[r2SCANh] AcSBr in #129, uniaxial [001] strain of +1.2%: calculated smallest direct gap = 4.464 eV, energy relative to the unstrained cell = 1.020 meV/atom, uniaxial stress, positive in tension = 0.918 GPa
[MS0] epsilon-indium(II) selenide in #187: calculated smallest direct gap = 0.782 eV; vs expt.: band gap 1.31 eV (4 K, near-band-edge photoluminescence peak)
[HSE06] Zn2GaAl3O8 in R-3m: calculated smallest direct gap = 5.553 eV
[TASK] HfSeTe in #216: calculated smallest direct gap = 0.503 eV